{"compound": "trigonal Al3As2Sb", "space_group": "P3m1", "system": "(11-20) facet, d_slab = 6.2 Å", "method": "HSE06", "ionization energy [eV]": 5.6}
{"compound": "hexagonal TaSiC2", "space_group": "P6_3mc", "system": "neutral lithium interstitial (Li_i), 32-atom supercell, referenced to the pure elements", "method": "rSCAN", "remark": "doubtful: it includes the strain energy of another functional's geometry", "formation energy [eV]": 0.6}
{"compound": "tetragonal LuGe2NbO8", "space_group": "I-4m2", "method": "PBE", "bulk modulus [GPa]": 181}
{"compound": "w-BN", "space_group": "P63mc", "system": "(11-20) surface, 7.7 Å film", "method": "PBEsol", "ionization energy [eV]": 6.7}
{"compound": "triclinic ordered GaSe0.25S0.75", "space_group": "P1", "method": "PBE+D3(BJ)", "lattice constant a [Å]": 3.662, "lattice constant b [Å]": 6.338, "lattice constant c [Å]": 8.061}
{"compound": "beta-TeO3", "method": "mBJ", "computed widest gap near the Fermi level [eV]": 2.215, "computed gap between filled and empty levels [eV]": 2.215, "measured": "band gap 3.25 eV (VF3-type rhombohedral (phase I, beta-TeO3), powder)"}
{"compound": "β-Si3N4", "system": "(0001) facet, d_slab = 5.9 Å", "method": "LDA", "remark": "doubtful: it includes the strain energy of another functional's geometry", "surface energy [J/m²]": 3.0, "measured": "Si3N4 (phase not stated): mean surface energy 1.8 J/m² (clean powder surface)"}
{"compound": "L12 FeNi3", "method": "PBEsol", "density of states within about 0.4 eV of the Fermi level [states/eV per atom]": 0.827, "spin polarisation near the Fermi level [%]": -60.94, "largest spin moment on one atom [μB]": 2.861, "measured": "ordered moment 3.1 μB (single crystal, for Fe, 300 K, atomically ordered, neutron scattering)"}